Calculated properties

| Formula | Space group | Case | Method | Remark | Result | expt. |
|---|---|---|---|---|---|---|
| Bi3SbTe6 | R3m | Sn substituting for Bi (site 3 of 3), 16.7% Sn | PBE+D3(BJ) | - | theoretical gap between the highest occupied and lowest unoccupied levels 0.000 eV | - |
| Ba4Ta2O9 | P63/m, hexagonal | substitutional molybdenum on the tantalum site (Mo_Ta), site fraction 1/4 | DFT (PBEsol) | - | lattice parameter a 6.035 Å; lattice parameter c 16.37 Å; average distance from the impurity site to the 3 nearest atoms 1.863 Å; relative variation of the volume per atom -0.846 % | - |
| Cs4IrPtF12 | P-3m1, trigonal | - | r²SCANh | - | theoretical gap between the highest occupied and lowest unoccupied levels 1.736 eV; highest spin moment of any atom 0.555 μB | - |
| Hf2Ti4C3N3 | C2 | B substituting for N (site 2 of 3), 1 in 9 | DFT (PBE) | - | substitution energy 2.47 eV | - |
| VCrCl6 | - | nanosheet | RPBE | - | theoretical band-gap energy 0.00 eV | - |
| SiO2 | C2, monoclinic | substitutional fluorine on the oxygen site (F_O) (site 3 of 5), site fraction 1/16 | DFT (PBEsol) | - | lattice parameter a 7.679 Å; cell length b 11.91 Å; lattice parameter c 5.143 Å; average distance from the impurity site to the 2 nearest atoms 2.085 Å; relative variation of the volume per atom 0.313 % | - |
| Cu2PBr | R3m, rhombohedral | (11-20) surface plane, 7.3 Å thick layer | DFT (PBE) | doubtful: the cells may differ in a second way, such as a distortion that only some of them made, so their differences needn't come from the stated change | ⟨dNN⟩ 2.261 Å; film thickness (nucleus to nucleus) 7.007 Å; minimum atomic pair distance r_min 2.197 Å | - |
| PbZnS2 | Cm | (010) surface, 7.5 Å film | DFT (PBEsol) | doubtful: the cells may differ in a second way, such as a distortion that only some of them made, so their differences needn't come from the stated change | surface energy γ -0.01 J m-2 | - |
| Ge3Si2C3 | P3m1, trigonal | neutral germanium-site vacancy (V_Ge) (site 2 of 3), 32 atoms/cell | DFT (PBE) | - | N(E) within ~0.4 eV of EF 0.143 states/eV per atom | - |
| In4AsP3 | P-43m, cubic | - | DFT (PBE) | - | enthalpy of formation -0.24 eV atom⁻¹ | - |
| γ-GaSe | R3m, rhombohedral | neutral selenium-on-gallium antisite (Se_Ga) (site 2 of 2), -1% biaxial strain in the (0001) plane, 28-atom supercell | DFT-LDA | - | total spin magnetic moment of the cell 0.998 μB; highest spin moment of any atom 0.355 μB | - |
| CuTaO3 | Cmcm, orthorhombic | - | DFT (PBE) | - | lattice parameter a 8.041 Å; cell length b 7.530 Å; lattice parameter c 5.502 Å | - |
| MgCo6Si2Ge4 | P-6m2 | - | PET-OMat-S (machine-learned potential) | doubtful: the cell and its end members may not have kept one structure | E_mix (ref. MgCo6Ge6 and MgCo6Si6, both P6/mmm) -0.416 meV per atom | - |
| InSb | - | (110) surface plane, 9.4 Å thick layer | DFT (PBE) | - | surface energy γ 0.35 J m-2 | - |
| cubic K2SiF6 | - | - | DFT (PBE) | - | theoretical minimum vertical band gap 7.662 eV | optical gap = 9.6 eV (powder, 7.3 K, exciton peak in synchrotron VUV luminescence excitation spectrum) |
| HfZrC2 | Pmmn, orthorhombic | neutral carbon-site vacancy (V_C) (next to 2 Hf and 4 Zr), 32 atoms/cell | DFT (PBEsol) | - | average outward displacement of the defect's nearest neighbors 0.075 Å; max. displacement of host atoms 0.079 Å | - |
| CoNiGeSi | P21/m, monoclinic | (010) surface plane, 8.1 Å thick layer | SevenNet-l3i5 (machine-learned potential) | - | surface energy γ 1.43 J m-2 | - |
| PtS2 | P-3m1, trigonal | nanosheet, 4-layer | hybrid DFT (HSE06) | - | theoretical band-gap energy 0.93 eV | PtS2 (1T layered, P-3m1): band gap = 1.03 eV (few layers, film, 3.8 nm, 77 K, STS) |
| BaPbSn2O6 | Fm-3m, cubic | - | DFT (PBE) | - | atomic volume 14.2 Å^3/atom | - |
| monoclinic ZnWO4 | - | substitutional chlorine on the oxygen site (Cl_O) (2-fold site), site fraction 1/16 | DFT-LDA | - | total spin magnetic moment of the cell 1 μB; highest spin moment of any atom 0.590 μB | - |
| NbSe2 | - | nanosheet | rSCAN | - | N(E) within ~0.4 eV of EF 0.689 states/eV per atom | - |
| Ga2NP | P3m1, trigonal | (11-20) surface plane, 5.3 Å thick layer | r²SCAN+D4 | - | ionisation energy 5.60 eV | - |
| HfTiO4 | P21/m, monoclinic | (010) surface plane, 7.7 Å thick layer | DFT (PBEsol) | - | EA 3.63 eV | - |
| TiSnS4 | P2/m, monoclinic | nanosheet, 2-layer | rev-vdW-DF2 | - | theoretical band-gap energy 0.00 eV | - |